ordered Hf₀.₇₅Zr₀.₂₅O₂ in C2/m
functional: LDA
volume: 12.2 A^3/atom

AgLiTa2O6 in Cmmm, at 4 GPa
functional: GGA-PBE
volume: 11.8 A^3/atom

TiAl2 in Cmmm, -2.4% biaxial strain in the (001) plane
functional: EAM (force field)
volume: 16.2 A^3/atom
lab value: unstrained TiAl2 (Cmmm): volume 16.09 Å³/atom (diffraction)

Pt₂Si₃ in P6₃/mmc
functional: PET-OMat-S (machine-learned potential)
volume: 16.3 A^3/atom

LaZnPO in P4/nmm, -0.5% biaxial strain in the (100) plane
functional: r²SCAN
volume: 18.0 A^3/atom

matlockite (PbFCl) in P4/nmm, -0.75% biaxial strain in the (001) plane
functional: GGA-PBEsol
volume: 19.6 A^3/atom
lab value: unstrained PbFCl (P4/nmm): volume 20.40 Å³/atom (diffraction)

Mg₃Au in P6₃/mmc, +0.8% biaxial strain in the (0001) plane
functional: GGA-PBE
volume: 20.7 A^3/atom
lab value: unstrained Mg3Au (P63/mmc): volume 19.72 Å³/atom (diffraction)

SnGe2Si in Cm, Cm order with 50% unlike pairs
functional: PET-MAD-S 1.6 (machine-learned potential)
volume: 25.0 A^3/atom